Simulation summary

At the HSE06 level, zircon LuVO₄ shows a lattice constant a of 7.036 Å, a c of 6.210 Å, a mass per unit volume of 6.264 g/cm³, a mean nearest-neighbor separation of 1.789 Å and a separation of the closest pair of atoms of 1.694 Å. In the lab, it shows a = 7.027, c = 6.231 Å (295 K, powder XRD) and a density of 6.266 g/cm³ (zircon-type, single crystal, 296 K, X-ray density, single-crystal X-ray diffraction).
According to r2SCAN, I substituting for Br (I_Br) (site 2 of 2) in Cs₂TaSBr₅ (space group I4mm) (1 of 20 replaced) has a lattice constant a of 7.574 Å, a c of 11.18 Å, an average distance from the dopant site to its nearest neighbor of 2.810 Å and a change in cell volume per atom of 1.293 %.
According to r2SCAN, P substituting for Si in SiGe (space group P4122) (1 in 32) has a lattice constant a of 5.542 Å, a c of 5.544 Å, a mean distance between the dopant and its 4 nearest neighbours of 2.381 Å and a change in cell volume per atom of -0.319 %.
At the r2SCAN level, TiNb (space group I4/mmm) shows a lattice constant a of 4.652 Å and a c of 12.97 Å.
At the rVV10 level, vanadium substituting for Ta (next to 1 S and 5 Se) in TaWSSe₃ (space group Cm) (1 of 4 replaced) shows a lattice constant a of 26.47 Å, a unit-cell edge length b of 3.379 Å, a c of 5.846 Å, a mean distance between the dopant and its 6 nearest neighbours of 2.539 Å and a change in cell volume per atom of -0.914 %.
According to r2SCAN, Sn substituting for Bi (Sn_Bi) (8-fold site) in RuBi₂O₆ (space group C2/m) (1 of 8 replaced) has a lattice constant a of 15.73 Å, a unit-cell edge length b of 3.728 Å, a c of 7.991 Å, a mean distance between the dopant and its 8 nearest neighbours of 2.278 Å and a change in cell volume per atom of -2.676 %.
At the r2SCAN level, Te substituting for As (site 1 of 3) in Ga5PAs3Sb (space group R3m) (1 in 12) shows a lattice constant a of 4.085 Å, a c of 49.69 Å, a mean distance between the dopant and its 4 nearest neighbours of 2.698 Å and a change in cell volume per atom of 2.245 %.
According to r2SCAN, Ta substituting for Sc (Ta_Sc) (13-fold site) in Sc₅P₄O (space group I4) (dopant: Ta, 5%) has a lattice constant a of 8.135 Å, a c of 5.285 Å, an average distance from the dopant site to its nearest neighbor of 1.945 Å and a change in cell volume per atom of -0.425 %.
According to PBEsol, Cd substituting for Al in LiHfPtAl (space group F-43m) (1 in 8) has a lattice constant a of 6.285 Å, a mean distance between the dopant and its 8 nearest neighbours of 2.765 Å and a change in cell volume per atom of 1.048 %.
According to r2SCAN, ordered YSc₀.₅Ga₀.₅N₂ (space group C2/m) has a lattice constant a of 10.75 Å, a unit-cell edge length b of 3.270 Å and a c of 5.793 Å.
According to r2SCAN, Sc substituting for Ta (Sc_Ta) in ordered Ta₀.₂Nb₀.₈ (space group I4/m) (1 of 5 replaced) has a lattice constant a of 7.408 Å, a c of 3.312 Å, a mean distance between the dopant and its 8 nearest neighbours of 2.939 Å and a change in cell volume per atom of 0.842 %.
At the PBEsol level, a (010)-oriented slab of TaMoSi (film thickness ca. 12 Å, Miller indices {100} referred to the underlying tetragonal lattice) shows a lattice constant a of 4.994 Å, a unit-cell edge length b of 6.004 Å, a mean nearest-neighbor separation of 2.521 Å and a z_max − z_min of the atomic positions of 10.44 Å.
According to r2SCAN, Y substituting for La (next to 8 Ag and 6 La) in La5Ag3 (space group P4/mmm) (1 in 20) has a lattice constant a of 3.796 Å, a c of 16.60 Å, a mean distance between the dopant and its 14 nearest neighbours of 3.419 Å and a change in cell volume per atom of -0.116 %.
At the r2SCAN level, Al substituting for Cd (site 5 of 7) in Cd7STe6 (space group R3m) (1 in 21) shows a lattice constant a of 4.583 Å, a c of 77.99 Å, a mean distance between the dopant and its 4 nearest neighbours of 2.569 Å and a change in cell volume per atom of 0.106 %.
At the r2SCAN level, In substituting for Ga (In_Ga) (site 1 of 3) in Sr₂Au₃Ga₄Sb (space group C222) (1 of 12 replaced) shows a lattice constant a of 6.359 Å, a unit-cell edge length b of 6.418 Å, a c of 11.07 Å, a mean distance between the dopant and its 4 nearest neighbours of 2.754 Å and a change in cell volume per atom of 1.305 %.
According to PBEsol, Bi substituting for Si (Bi_Si) (next to 2 Co, 2 Ni and 1 Si) in Hf₂CoNi₃Si₄ (space group P4̄m2) (dopant: Bi, 12.5%) has a lattice constant a of 3.765 Å, a c of 9.838 Å, a mean distance between the dopant and its 5 nearest neighbours of 2.506 Å and a change in cell volume per atom of 5.819 %.
According to r2SCAN, RaPo (space group Fm3̄m) has a lattice constant a of 7.399 Å.
At the PBEsol level, φ-AgIn₂ shows a lattice constant a of 6.827 Å and a c of 5.600 Å. In experiments on it, a = 6.881, c = 5.62 Å (X-ray diffraction).
At the r2SCAN level, In substituting for Sn (In_Sn) in La₃Y₂Sn₃ (space group P6₃/mcm) (1 of 12 replaced) shows a lattice constant a of 9.311 Å, a c of 6.844 Å, a mean distance between the dopant and its 11 nearest neighbours of 3.483 Å and a change in cell volume per atom of 0.188 %.
At the PBEsol level, C substituting for B (C_B) (site 2 of 2) in Co₅NiB₂ (space group Pmn2₁) (1 of 8 replaced) shows a lattice constant a of 6.537 Å, a unit-cell edge length b of 5.085 Å, a c of 4.332 Å, a mean distance between the dopant and its 8 nearest neighbours of 2.040 Å and a change in cell volume per atom of -0.359 %.
According to r2SCAN, In substituting for Ga (In_Ga) (12-fold site) in IrGa₂ (space group P6̄2m) (1 of 18 replaced) has a lattice constant a of 7.138 Å, a c of 3.081 Å, a mean distance between the dopant and its 12 nearest neighbours of 2.861 Å and a change in cell volume per atom of 1.781 %.
According to r2SCAN, Mn substituting for Co (Mn_Co) (site 4 of 4) in RuCo₂Cu (space group R3m) (dopant: Mn, 25%) has a lattice constant a of 2.604 Å, a c of 50.13 Å, a mean distance between the dopant and its 12 nearest neighbours of 2.609 Å and a change in cell volume per atom of 2.441 %.
According to r2SCAN, Ga substituting for Sn (Ga_Sn) in Nb₆IrSn (space group Pm3̄) (1 of 4 replaced) has a lattice constant a of 5.202 Å, a mean distance between the dopant and its 12 nearest neighbours of 2.878 Å and a change in cell volume per atom of -0.991 %.
At the r2SCAN level, SrIn₂P₂ (space group R3̄m) shows a lattice constant a of 4.127 Å and a c of 26.88 Å.